Simulation summary

We ran r²SCAN on tetragonal ReTcO₆ (space group P4/mmm) and found that its total magnetic moment per atom is 0.0 μB per atom.
We ran r²SCAN on Sc4Si7 (space group Fmm2) and found that its theoretical band gap is 0.0 eV.
When cubic NiGa₂ (space group Fm3̄m) is calculated with GGA-PBEsol, the G is 42 GPa and the Young's modulus is 112 GPa.
When the (10-10) surface of MoTc (space group P-3m1) is calculated with r²SCAN+rVV10, the work function Φ is 4.4 eV.
When Cu(BF4)F (space group P21/c) is calculated with HSE06, on the structure from r²SCAN, the high-frequency relative permittivity is 1.95.
We ran r²SCAN on the (113̄) monoclinic K₂CdZn₂GeTe₆ surface (space group C2/c) (remark: perhaps lowered by a distortion) and found that its surface energy γ is 0.3 J/m2.
When rhombohedral Ag₂Au₂Sn (space group R3̄m) is calculated with r²SCAN+rVV10, the formation energy from the elements is 0.1 eV/atom.
When Y3SbTe6 (space group C2/m) is calculated with r²SCAN, of the electrons alone, at long wavelengths, the n_max − n_min is 0.088 and the RI is 3.297.
We ran r²SCAN on cubic perovskite BaFeO₃ and found that its total magnetic moment per atom is 0.8 μB per atom. Experiment gives it a saturation moment per atom of 0.7 μB (cubic perovskite, powder, in a saturating field, magnetisation).
We ran r²SCAN on monoclinic CaY₅P₂S₄ (space group C2/m) and found that its atomic volume is 22 Å3/atom.
We ran r²SCAN+rVV10 on rhombohedral ScSiTe₃ (space group R3̄) and found that its bulk modulus B is 26 GPa.
We ran GGA-PBEsol on rhombohedral yttrium borate (YBO₃) (space group R3̄c) and found that its bulk modulus B is 146 GPa. As measured, YBO3 (monoclinic pseudo-vaterite, C2/c) has a bulk modulus of 164 GPa (high-pressure powder XRD).
We ran r²SCAN+rVV10 on KMgBr3 (space group Cmcm) and found that its atomic volume is 28 Å3/atom.
When orthorhombic PdGe₂O₆ (space group Pbcn) is calculated with r²SCAN, the lattice contribution to the thermal conductivity along a at 300 K (Boltzmann transport, r2SCAN functional) is 22.63 W m⁻¹ K⁻¹, the lattice thermal conductivity along the b axis at 300 K (BTE, r2SCAN) is 27.96 W m⁻¹ K⁻¹, the c-axis lattice thermal conductivity at 300 K from the Boltzmann transport equation with r2SCAN is 29.72 W m⁻¹ K⁻¹, the cutoff MFP giving half of the total lattice thermal conductivity at 300 K by the BTE with the r2SCAN meta-GGA is 118.7 nm, the isotropic average of the lattice thermal conductivity tensor at 300 K without isotopic disorder (phonon Boltzmann equation, r2SCAN meta-GGA) is 27.69 W m⁻¹ K⁻¹ and the 4-phonon to total scattering rate ratio for heat-carrying modes (phonon BTE, r2SCAN, 300 K) is 1.7 %.
We ran HSE on K4Cd4W3MoTe8Cl12 (space group R3) and found that its theoretical lowest direct bandgap is 1.50 eV.
We ran r²SCAN+U on orthorhombic LiPdCrO₄ (space group Imma) and found that its G is 22 GPa and its Young's modulus is 59 GPa.